Computed values

seifertite (SiO2) (Pbcn) | HSEsol | calculated direct band gap 7.655 eV [experimental value: SiO2 (P42/mnm): optical gap = 8.75 eV (single crystal, 290 K, optical absorption threshold)]
Ti4CoAlN2 (P-6m2) | LAK | calculated bandgap 0.0 eV
Ta5NbC6 (C2/m), -0.8% uniaxial strain along [100] | DFT-PBEsol | atomic volume 11 Å3/atom
NbV4Mo (F-43m) | PET-OMAD-S (machine-learned potential) | isotropic shear modulus μ (Hill approximation) 48.68 GPa | VRH-averaged elastic modulus E 134.4 GPa | elastic stiffness constant C11 262.3 GPa | elastic stiffness constant C12 150.4 GPa | elastic stiffness constant C44 44.35 GPa
Fe2Pt3Ni3 (P4mm) | EAM (force field) | isotropic shear modulus μ (Hill approximation) 52.99 GPa | VRH-averaged elastic modulus E 145.2 GPa | elastic stiffness constant C11 265.3 GPa | elastic stiffness constant C12 154.5 GPa | elastic stiffness constant C13 175.0 GPa | elastic stiffness constant C33 183.7 GPa
Ca3SmMn4O12 (Pm) | PBE+U | atomic volume 11 Å3/atom
CuH2AsO4 (Pna21), uniaxially strained by -1.5% along [010], zero transverse strain | PET-OMAD-S (machine-learned potential) | ΔE vs. the undeformed cell 0.572 meV atom⁻¹ | axial stress under uniaxial loading (tensile positive) -0.963 GPa
Ga6AlN3As4 (R3m) | r2SCAN+D3(BJ) | calculated bandgap 0.0 eV
cubic PbZrO3 (Pm-3m) | DFT-PBE | structural energy difference relative to the Amm2 form 44.18 meV atom⁻¹
SrPbHf2O6 (I-42m) | MACE-MPA-0 (machine-learned potential) | atomic volume 14 Å3/atom
2H-Si0.5Ge0.5 | DFT-PBE | density 3.815 g cm⁻³ | average nearest-neighbor distance 2.419 Å | unit-cell parameter a 3.943 Å | unit-cell edge length c 6.511 Å | minimum distance from Si to any other atom 2.419 Å
ordered LiCl0.25I0.75 (P3m1) | MACE-MPA-0+D3(BJ) (machine-learned potential) | B0 16 GPa